Simulation summary

cubic Nb6PdPt (Pm-3) | r2SCAN | computed electronic band gap 0.00 eV
tetragonal Pd4Se (P-421c) | r2SCAN+rVV10 | computed electronic band gap 0.00 eV [experiment: band gap = 0 eV (a metal, no gap)]
tetragonal ZnSc2O2 (I4/mmm) | r2SCAN | computed electronic band gap 0.00 eV
trigonal Ba2AlSn2F11 (P32) | r2SCAN | computed electronic band gap 4.73 eV
Al2TeSe2 (I41md) | rev-vdW-DF2 | computed electronic band gap 2.34 eV
CaNiSi2 (Cmcm) | r2SCAN | computed electronic band gap 0.00 eV
LiN2 (P63/mmc) | r2SCAN+rVV10 | computed electronic band gap 0.00 eV
monoclinic RbCu3Se2 (C2/m) | HSE06 | computed electronic band gap 1.09 eV
zircon-type scandium arsenate (I41/amd) | r2SCAN0 | computed electronic band gap 7.49 eV
cubic PaPb3 (Pm-3m) | OFR2 | computed electronic band gap 0.00 eV
chalcopyrite silver aluminium telluride | DD-r2SCANH with spin-orbit coupling | computed electronic band gap 2.24 eV [experiment: band gap = 2.27 eV (chalcopyrite, direct)]
Ga2VO4 (Imma) | r2SCANh | computed electronic band gap 0.35 eV
monoclinic Ca5(BO3)3F (Cm) | HSE06 | computed electronic band gap 6.11 eV
tetragonal ZnGa2SiAs4 (I-42m) | TASK | computed electronic band gap 1.74 eV
perovskite strontium cobaltite | r2SCAN | computed electronic band gap 0.00 eV
Pr4SiTe3 (I4/mmm) | r2SCAN+rVV10 (remark: 4f levels left out) | computed electronic band gap 0.00 eV
BeZnGe2As4 (I-4) | HSE06 | computed electronic band gap 1.30 eV
Bi5Fe2O12 (P1) | r2SCANh | computed electronic band gap 1.33 eV
orthorhombic lithium aluminum selenide (Pna21) | G0W0 with spin-orbit coupling | computed electronic band gap 4.91 eV [experiment: band gap = 3.6 eV (powder, optical band gap)]
hexagonal Sr2Ge3O8 (P63mc) | HSE06 | computed electronic band gap 3.96 eV
monoclinic digallium tritelluride (Cc) | r2SCAN | computed electronic band gap 0.96 eV [experiment: Ga2Te3 (defect zincblende, F-43m): band gap = 1.35 eV]
orthorhombic Hf3AlN (Cmcm) | r2SCAN | computed electronic band gap 0.00 eV
CdAlSbTe (R3m) | HSEsol | computed electronic band gap 1.81 eV
orthorhombic copper germanium sulfide (Cmc21) | HSE06 | computed electronic band gap 1.65 eV [experiment: Cu2GeS3 (Cc): band gap = 1.59 eV (exciton photoluminescence)]